Computed values

In experiments on Sn (I41/amd), the volume is 27.05 Å³/atom (diffraction).
Q: What does RPBE give for beta-tin?
A: The mean atomic volume is 29.1 A^3/atom.

Task: estimate the DFT-PBE result for Ta6NbHfSi8 in No. 38.
Answer: mean atomic volume 16.3 A^3/atom